Computed values

compound, space group, system, lab value, functional, result
LaZn2, Imma, -, "formation enthalpy -101.1 kJ/mol, or -0.3493 eV/atom (powder, 298 K, solution calorimetry in liquid tin)", SevenNet-l3i5 (machine-learned potential), formation energy -0.38 eV/atom
HfGeSi2O8, I-4m2, -3% biaxial strain in the (001) plane, -, MACE-MPA-0 (machine-learned potential), energy difference ΔE with respect to the unstrained lattice 24.23 meV atom⁻¹; direction-averaged in-plane stress σip (positive for tension) -13.33 GPa